Computed values

With PBEsol, we obtain for bcc gold a mean Fermi velocity of 14.06 10⁵ m/s and an energy relative to the fcc structure of 25.43 meV/atom.
Calculations on CuGeInS₄ in I4̄, no. 82 (-2.4% equibiaxial strain in (001)) with LDA yield an electron effective mass of 0.19 m_e.
Calculations on Ba₂Sb₂Zn in Ibam, no. 72 (-1% equibiaxial strain in (001)) with PET-MAD-S 1.6 (machine-learned potential) yield a volume of 35.3 Å³/atom. In the lab, unstrained Ba2Sb2Zn (Ibam) shows a volume of 35.37 Å³/atom (200 K, diffraction).
Calculations on La₃O₆Y in Cm, no. 8 with r²SCAN yield a formation energy of -3.77 eV/atom.
With LDA, we obtain for AlGaLa₂O₆ in P4/mmm, no. 123 a formation energy of -3.42 eV/atom.
With PBE, we obtain for YInO3 in R3c an electron effective mass of 0.39 m_e.
Calculations on I₆Na₂PbSn in P4/m, no. 83 with HSE06@PBE yield a computed band gap of 1.49 eV.
With PET-OMat-S (machine-learned potential), we obtain for Cu₃Mn₂Ni₃ in P4mm, no. 99 a shear modulus (Hill average) of 65.58 GPa, a Young's modulus (Hill average) of 171.1 GPa, an elastic constant C11 of 198.8 GPa, an elastic constant C12 of 114.7 GPa, an elastic constant C13 of 124.3 GPa and an elastic constant C33 of 187.2 GPa.